When CuZn (Pm-3m) is measured, the volume is 12.77 Å³/atom (diffraction). PBEsol predicts that β-brass (CuZn) (space group Pm-3m) has a volume per atom of 12 Å³ per atom.
Experimentally, Si3N4 (cubic spinel, Fd-3m) at ambient pressure has a band gap of 4.8 eV (powder, soft X-ray absorption and emission spectroscopy). GFN1-xTB (tight binding) gives gamma-Si3N4 (at 16 GPa) a computed min. direct gap of 4.803 eV.
PBEsol gives tetragonal Ga2Ta3 (space group P4/mbm, #127) a volume per atom of 16 Å³ per atom.
optB88-vdW predicts that trigonal TiMo2NbS8 (space group P3m1, #156) (-3% uniaxial strain along [1-100]) has a density of electronic states g(E) within roughly 0.4 eV on either side of the Fermi level of 0.277 states/eV per atom, a total energy per atom referenced to zero strain of 8.812 meV/atom and a σ (uniaxial, tension positive) of -5.057 GPa.
r2SCAN predicts that orthorhombic AuTe2I (space group Pmma, #51) (-2.4% uniaxial strain along [010]) has a total energy per atom referenced to zero strain of 4.400 meV/atom and a σ (uniaxial, tension positive) of -1.875 GPa.
MACE-MPA-0 (machine-learned potential) gives orthorhombic FeNiBi2 (space group Cmmm, #65) a volume per atom of 20 Å³ per atom.
WC predicts that CaBe2Ge2-type SrPt2As2 (-1.6% biaxial strain in the (100) plane) has a density of electronic states g(E) within roughly 0.2 eV on either side of the Fermi level of 0.536 states/eV per atom.
r2SCAN gives tetragonal W3MoO12 (space group I4mm, #107) (at 12 GPa) (remark: doubtful) a mh* (harmonic average over directions) of 1.588 m₀.
PBEsol0 predicts that GaScO3 (space group R32) has a computed band gap of 6.3 eV.
r2SCAN predicts that RuCoPtAg (space group Pmmm) (remark: doubtful: it includes the strain energy of another functional's geometry) has a formation energy per atom of 0.3 eV atom⁻¹.
PBEsol predicts that trigonal Fe2PdNi (space group P3m1, #156) (at 15 GPa) has a volume per atom of 11 Å³ per atom.
PBE0@PBE gives SnGe2S3 (space group Cm) a computed band gap of 1.8 eV.
PBE gives tetragonal CrVO4 (space group P-42_1m, #113) (-1.2% biaxial strain in the (100) plane) a total magnetic moment per atom of 0.5 μB/atom.
LAK gives orthorhombic ZrNbW2N4 (space group Pmm2, #25) (-1.5% biaxial strain in the (001) plane) a density of electronic states g(E) within roughly 0.2 eV on either side of the Fermi level of 0.223 states/eV per atom.
PBE predicts that an ultrathin sheet of WMoTe4 (+2% uniaxial strain along a shortest lattice vector, other dimensions held) has a workfunction of 4.5 eV.
In experiments on unstrained Bi2Te1.5S1.5 (alloy, R-3m), the band gap is 0.2 eV (ARPES at 10-80 K). PBE+D3(BJ) gives rhombohedral Bi4S3Te3 (space group R3m, #160) (+1% biaxial strain in the (0001) plane) a computed min. direct gap of 0.268 eV.